formula; space group; functional; atomic volume [Å³ per atom]; experimental value
orthorhombic vanadium monoxide; Pbcm, no. 57; r2SCAN+U; 10; VO (Fm-3m): volume 8.57 Å³/atom (diffraction)
monoclinic MgNi₁₀Fe₁₄O₃₂; C2/m, no. 12; DFT-r2SCAN; 10; -
monoclinic Zn₃O₂Se; P2₁, no. 4; r2SCAN+rVV10; 15; -
trigonal Sc₃TiMnP₅; P3m1, no. 156; r2SCAN+rVV10; 17; -
monoclinic BaLaNbO₅; P2₁/c, no. 14; DFT-r2SCAN; 16; -
hexagonal chromium monocarbide; P6₃/mmc, no. 194; r2SCAN+rVV10; 9; -
tetragonal YInHfTe₅; I4mm, no. 107; r2SCAN+rVV10; 29; -
Na3In2; P4132; DFT-r2SCAN; 28; -